Simulation summary

| Compound | Space group | Method | Electronic density of states near the Fermi level (within about 0.4 eV) [states/eV per atom] | Drude ħω_p (rms average over x, y and z) [eV] | Unscreened plasma energy in the basal plane [eV] | Drude ħω_p (c-axis component) [eV] | Product of resistivity and electron mean free path, averaged over directions [10⁻¹⁶ Ω m²] | Product of resistivity and electron mean free path in the ab plane [10⁻¹⁶ Ω m²] | experiment |
|---|---|---|---|---|---|---|---|---|---|
| tantalum(IV) carbide (TaC) | I4/mmm, tetragonal | DFT (PBEsol) | 0.311 | 8.286 | 8.298 | 8.262 | 6.963 | 6.939 | TaC (Fm-3m): plasma energy = 7.9 eV (fit to optical phase data) |